First-principles data

TaV2Si6 in C222, at 7.5 GPa by DFT (r2SCAN) → density of states within about 0.2 eV of the Fermi level 0.438 states/eV per atom
InAl2As2Sb in Cm, keeping the InAl2P2Sb lattice by DFT (r2SCAN) → hole mass (harmonic mean over directions) 0.217 m_e, shear modulus (Hill average) 35.32 GPa, Young's modulus (Hill average) 92.97 GPa, Poisson's ratio (Hill average) 0.316, longitudinal speed of sound in a polycrystal 5.172 km/s
C10H12N2O8Te2 in P-1 by rVV10 → energy of formation -0.3 eV/atom
FePS4 in C2/m by rev-vdW-DF2 → energy of formation -0.4 eV/atom
gallium germanide Ga3Ge2 in R-3m by MACE-MPA-0 (machine-learned potential) (remark: doubtful: it relaxed to a cell whose proportions differ from the given one's by over 8%; without LO-TO splitting) → top optical phonon 136 cm-1
Mo-Os compound MoOs3 in Pmmn, ε_biax = -0.75% in the (100) plane by hybrid DFT (HSE06) → volume 14 Å³/atom
nickel boride Ni3B2 in Immm, +1% [001] uniaxial strain by DFT (r2SCAN) → longest distance from Ni to its first shell of neighbours 2.767 Å, mean transverse strain -0.282 %
ZnAl4As4S in R3m, ε_biax = -1.2% in the (0001) plane by hybrid DFT (HSE06) → calculated smallest direct gap 2.276 eV, hole mass (harmonic mean over directions) 0.330 m_e, energy relative to the unstrained cell 3.384 meV/atom, mean in-plane stress, positive in tension -2.049 GPa
Mg3P2O8 in Cmce by PET-OMat-S (machine-learned potential) (remark: without LO-TO splitting) → top optical phonon 1052 cm-1
Fe-Ir compound FeIr4 in C2/m, ε_biax = -1% in the (001) plane by DFT (PBEsol) → longest distance from Fe to its first shell of neighbours 2.675 Å, strain normal to the (001) plane 0.712 %
Sr2TeCl2 in R-3m, keeping the Sr2TeBr2 lattice by r²SCAN+D3(BJ) → calculated band gap 3.4 eV
Sc-Os-Ni compound Sc2OsNi in P4/mmm by RPA@r²SCAN → energy of formation -0.5 eV/atom
CdZn3Se4 in I-42m by MACE-MPA-0 (machine-learned potential) → bulk modulus 51 GPa
RuPt8 in I4/mmm by DFT (LDA) → density of states within about 0.2 eV of the Fermi level 1.804 states/eV per atom
Ta-Cu compound TaCu in Cmcm by DFT (r2SCAN) → bulk modulus 187 GPa
CrMoCN in P3m1 by DFT (PBEsol) → density of states within about 0.2 eV of the Fermi level 0.485 states/eV per atom, mean Fermi velocity 4.193 10⁵ m/s
Pd3P2O8 in P-1 by DFT (PBEsol) → energy of formation -1.3 eV/atom
NaSnCl3 in Pm by SOGGA → volume 32 Å³/atom
LiGeBiSe3 in P3m1 by DFT (r2SCAN) → energy of formation -0.6 eV/atom
tin lead silicide SnPb2Si13 in P-42m, ε_biax = +1.2% in the (001) plane by DFT (r2SCAN) → strain normal to the (001) plane -0.953 %
ZnAl2SiN4 in I-42m by DFT (LDA) → energy of formation -1.4 eV/atom
Ba-Ni-Au compound Ba4NiAu in C2/m by MACE-MPA-0 (machine-learned potential) → shear modulus (Hill average) 6.09 GPa, Young's modulus (Hill average) 15.46 GPa, Poisson's ratio (Hill average) 0.269, longitudinal speed of sound in a polycrystal 2.028 km/s, transverse speed of sound in a polycrystal 1.141 km/s, elastic Debye temperature 104.3 K
Zn2SSe in Cm, under uniaxial strain of +1% in the [100] direction, other dimensions fixed by DFT (PBEsol) → calculated smallest direct gap 1.525 eV
Fe-Cu compound FeCu7 in Fm-3m by DFT (r2SCAN) → density of states within about 0.2 eV of the Fermi level 0.823 states/eV per atom, spin polarisation near the Fermi level -64.09 %, largest spin moment on one atom 2.936 μB
orthorhombic perovskite cadmium titanate in Pnma, -0.8% [001] uniaxial strain by evGW0@r²SCAN → calculated smallest direct gap 3.840 eV, median energy of the optical transitions 7.117 eV; vs lab value: unstrained CdTiO3 (Pnma): band gap = 2.8 eV (powder, diffuse reflectance)
Ir-Pb-Ga compound Ir2PbGa2 in P6_3/mmc by hybrid DFT (HSE06) → bulk modulus 137 GPa
VPd5As in P4/mmm by DFT (LDA) → orbital moment of the most magnetic element 0.035 μB, Poisson's ratio (Hill average) 0.351, longitudinal speed of sound in a polycrystal 5.235 km/s, transverse speed of sound in a polycrystal 2.506 km/s, elastic Debye temperature 342.6 K
NbBSe in R-3m by MS-B86bl (remark: doubtful: it includes the strain energy of another functional's geometry) → energy of formation -0.8 eV/atom
FeIr6Cu in P4/mmm, -2.4% uniaxial strain along [110] by DFT (LDA) → net moment 0.0 μB/atom
Pb2Zn2SSe3 in P3m1 by DFT (r2SCAN) → hole mass (harmonic mean over directions) 0.504 m_e
Hf3TiC2S2 in P-3m1, -1.2% biaxial strain in the (0001) plane by DFT (PBEsol) → volume 14 Å³/atom
palladium silicide Pd6Si in P4/mmm, under 6 GPa by DFT (LDA) → volume 14 Å³/atom